First-principles data

Experiment gives NbN (Fm-3m) a bulk modulus of 292 GPa (single crystal, from measured single-crystal elastic constants). PET-OMAD-S (machine-learned potential) predicts that δ-NbN has a bulk modulus B of 352 GPa.
MACE-MPA-0 (machine-learned potential) gives tetragonal SnAl2BaO6 (P4/mmm) a bulk modulus B of 164 GPa.
Experiment gives La (P63/mmc) at ambient pressure a bulk modulus of 28 GPa (293 K, adiabatic). PBEsol+D3(BJ) gives cubic La (Fm-3m) (at 8 GPa) a bulk modulus B of 56 GPa.
DFT-LDA gives Al2PAs (Pmn21) a bulk modulus B of 82 GPa.
PET-OMat-S (machine-learned potential) gives IrRuCo2 (P4/mmm) a bulk modulus B of 224 GPa.
Experiment gives YAlO3 (Pnma) a bulk modulus of 192 GPa. SevenNet-0 (machine-learned potential) gives trigonal YAlO3 (P3m1) a bulk modulus B of 60 GPa.
DFT (PBEsol) predicts that trigonal KCsI2 (P-3m1) has a bulk modulus B of 12 GPa.
SevenNet-0 (machine-learned potential) gives monoclinic AlIn2NSb2 (Cm) (remark: doubtful: it relaxed to a cell whose proportions differ from the given one's by over 8%) a bulk modulus B of 46 GPa.
GFN1-xTB (tight binding) gives monoclinic In4P3As (Cm) a bulk modulus B of 64 GPa.
MACE-MPA-0 (machine-learned potential) predicts that TaW2CN2 (P3m1) has a bulk modulus B of 316 GPa.
PET-MAD-S 1.6+D3(BJ) (machine-learned potential) gives InYN2 (R3m) a bulk modulus B of 121 GPa.
PET-OMat-S (machine-learned potential) predicts that hexagonal Ti4GaC2Bi (P-6m2) has a bulk modulus B of 117 GPa.
PET-OMat-S (machine-learned potential) predicts that TaNbMoSi6 (P2) has a bulk modulus B of 187 GPa.
PET-OMat-S (machine-learned potential) predicts that cubic ZnMgK2H6 (Fm-3m) has a bulk modulus B of 39 GPa.
MACE-MPA-0 (machine-learned potential) predicts that rhombohedral InLiO2 (R-3m) has a bulk modulus B of 94 GPa.
PET-MAD-S 1.6+D3(BJ) (machine-learned potential) gives tetragonal Cd2SeS (P-4m2) a bulk modulus B of 57 GPa.
DFT (PBEsol) predicts that MgAlSe2I (P2/m) has a bulk modulus B of 34 GPa.
EAM (force field) gives trigonal AlAuCo (P3m1) (remark: doubtful: it relaxed to a cell whose proportions differ from the given one's by over 8%) a bulk modulus B of 139 GPa.
Experiment gives Fe (Fm-3m) a bulk modulus of 127 GPa (fcc, zero-pressure value from linear pressure fit, synchrotron X-ray diffraction). MACE-MPA-0 (machine-learned potential) gives fcc Fe (remark: not the ground state) a bulk modulus B of 63 GPa.
DFT-LDA predicts that ScBiAl2O6 (P4/mmm) has a bulk modulus B of 223 GPa.
In experiments on ScSb (Fm-3m), the bulk modulus is 58 GPa (powder, synchrotron X-ray diffraction under pressure). r2SCAN meta-GGA predicts that B1 ScSb has a bulk modulus B of 71 GPa.
PET-OMat-S (machine-learned potential) gives tetragonal MoTaO4 (P-42_1m) (remark: doubtful: it relaxed to a cell whose proportions differ from the given one's by over 8%) a bulk modulus B of 204 GPa.
Measurements on As2Se3 (amorphous) find a bulk modulus of 14.038 GPa (298 K, isothermal, ultrasonic interferometry). r²SCAN+D4 predicts that As2Se3 (C2/m) has a bulk modulus B of 27 GPa.
DFT (PBEsol) predicts that trigonal Al2AsBi (P3m1) has a bulk modulus B of 54 GPa.